Calculated properties

According to r2SCAN, Al3Fe (P4_2/mnm) has a lattice constant a of 6.235 Å, a lattice constant c of 6.255 Å, a density of 3.736 g/cm³, a mean distance to the nearest neighbour of 2.348 Å and a shortest distance between two atoms of 2.344 Å. Experiment gives Al3Fe (C2/m) a density of 3.896 g/cm³.
According to rVV10, ordered TiCl1.5I1.5 (Amm2) has a lattice constant a of 6.021 Å, a lattice constant b of 11.66 Å and a lattice constant c of 6.925 Å.
At the r2SCAN level, substitutional beryllium on the silicon site (site 2 of 2) in O2Si (P2_12_12_1) (12.5% Be substitution) shows a lattice constant a of 6.728 Å, a lattice constant b of 6.962 Å, a lattice constant c of 7.269 Å, a mean distance from the doped site to its 4 nearest neighbours of 1.589 Å and a change in volume per atom of -1.067 %.
According to r2SCAN, substitutional arsenic on the tellurium site (site 1 of 2) in Cd2Hg2SeTe3 (Pmm2) (1 of 12 replaced) has a lattice constant a of 4.539 Å, a lattice constant b of 9.099 Å, a lattice constant c of 6.424 Å, a mean distance from the doped site to its 4 nearest neighbours of 2.576 Å and a change in volume per atom of -1.633 %.
At the r2SCAN level, Ba3Pb5 (Cmcm) shows a lattice constant a of 11.29 Å, a lattice constant b of 9.233 Å, a lattice constant c of 11.47 Å, a density of 8.044 g/cm³, a mean distance to the nearest neighbour of 3.333 Å and a shortest distance between two atoms of 3.166 Å. In the lab, it shows a = 11.154, b = 9.049, c = 11.37 Å (structure refinement, on the paper's own axes) and a density of 8.39 g/cm³ (Pu3Pd5 type, X-ray diffraction).
At the r2SCAN+rVV10 level, InSb5Te9 (P3m1) shows a lattice constant a of 4.282 Å and a lattice constant c of 30.72 Å.
According to HSE06, Ca5S4Se (C2/m) has a lattice constant a of 13.49 Å, a lattice constant b of 4.065 Å, a lattice constant c of 9.963 Å, a density of 2.848 g/cm³, a mean distance to the nearest neighbour of 2.848 Å and a β of the conventional cell of 119.5 °.
At the PBEsol level, substitutional tellurium on the aluminum site in chalcopyrite AlCuSe2 (I-42d) (25% Te substitution) shows a lattice constant a of 5.613 Å, a lattice constant c of 11.28 Å, a mean distance from the doped site to its 4 nearest neighbours of 2.730 Å and a change in volume per atom of 4.359 %.
At the PBEsol level, substitutional tin on the antimony site in FeSb2Y6 (P-62m) (25% Sn substitution) shows a lattice constant a of 8.098 Å, a lattice constant c of 4.120 Å, a mean distance from the doped site to its 9 nearest neighbours of 3.199 Å and a change in volume per atom of 0.423 %.
At the r2SCAN level, AlMgRhZr (F-43m) shows a lattice constant a of 6.430 Å.
According to r2SCAN, substitutional lithium on the magnesium site in Ga3MgPt (I4mm) (11.1% Li substitution) has a lattice constant a of 3.829 Å, a lattice constant c of 12.03 Å, a mean distance from the doped site to its 12 nearest neighbours of 3.064 Å and a change in volume per atom of -0.030 %.
At the r2SCAN level, CrAlF6 (P-31c) shows a lattice constant a of 4.728 Å and a lattice constant c of 8.717 Å.
According to PBEsol, a film with its surfaces parallel to the (101) planes of Al3Fe2Mn (approximately 8 Å thick, {310} in cubic notation) has a lattice constant a of 2.847 Å, a lattice constant b of 9.218 Å, a mean distance to the nearest neighbour of 2.438 Å and a height between the outermost atoms of 7.190 Å.
At the r2SCAN+rVV10 level, CrCu2S4 (P-42m) shows a lattice constant a of 5.207 Å, a lattice constant c of 5.123 Å, a density of 3.674 g/cm³, a mean distance to the nearest neighbour of 2.160 Å and a mean spacing of the layers of 5.123 Å.
At the HSE06 level, substitutional boron on the silicon site in gittinsite (CaO7Si2Zr) (1 of 6 replaced) shows a lattice constant a of 6.782 Å, a lattice constant b of 8.674 Å, a lattice constant c of 4.652 Å, a mean distance from the doped site to its 4 nearest neighbours of 1.484 Å and a change in volume per atom of -1.745 %.
According to PBEsol, Pd3Al (P4/mbm) has a lattice constant a of 5.388 Å and a lattice constant c of 7.871 Å.
According to PBEsol, substitutional tellurium on the selenium site (site 1 of 2) in AuBiOSe (P2_1) (1 of 8 replaced) has a lattice constant a of 5.654 Å, a lattice constant b of 5.751 Å, a lattice constant c of 10.38 Å, a mean distance from the doped site to its 2 nearest neighbours of 2.617 Å and a change in volume per atom of 1.338 %.
At the r2SCAN+D3(BJ) level, substitutional nickel on the tantalum site (site 2 of 2) in 6R-S2Ta (1 of 8 replaced) shows a lattice constant a of 3.320 Å, a lattice constant c of 35.95 Å, a mean distance from the doped site to its 6 nearest neighbours of 2.437 Å and a change in volume per atom of -0.779 %.
According to r2SCAN, AgCu (P4/mmm) has a lattice constant a of 2.848 Å, a lattice constant c of 17.72 Å, a density of 9.903 g/cm³, a mean distance to the nearest neighbour of 2.624 Å and a shortest distance between two atoms of 2.461 Å. In the lab, AgCu (amorphous) shows a density of 9.75 g/cm³ (metallic glass).
According to HSE06, KNa2Se4V (I-42m) has a lattice constant a of 7.470 Å, a lattice constant c of 8.560 Å, a density of 3.142 g/cm³, a mean distance to the nearest neighbour of 2.581 Å and a shortest distance between two atoms of 2.268 Å.
According to PBEsol, substitutional vanadium on the indium site in Ni3Sn-type InNi3 (25% V substitution) has a lattice constant a of 5.180 Å, a lattice constant c of 4.142 Å, a mean distance from the doped site to its 12 nearest neighbours of 2.547 Å and a change in volume per atom of -3.782 %.
At the r2SCAN level, IrSn2 (Fm-3m) shows a lattice constant a of 6.368 Å, a density of 11.05 g/cm³, a mean distance to the nearest neighbour of 2.758 Å and a shortest distance between two atoms of 2.758 Å. In experiments on it, a = 6.34 Å (fluorite, 298 K).
At the r2SCAN level, substitutional iron on the silicon site in D88 Si3Zr5 (1 of 12 replaced) shows a lattice constant a of 7.989 Å, a lattice constant c of 5.595 Å, a mean distance from the doped site to its 11 nearest neighbours of 2.910 Å and a change in volume per atom of 0.212 %.
According to r2SCAN, substitutional yttrium on the strontium site in AsPtSr (I4_1md) (1 of 10 replaced) has a lattice constant a of 4.281 Å, a lattice constant c of 14.98 Å, a mean distance from the doped site to its 12 nearest neighbours of 3.204 Å and a change in volume per atom of -1.311 %.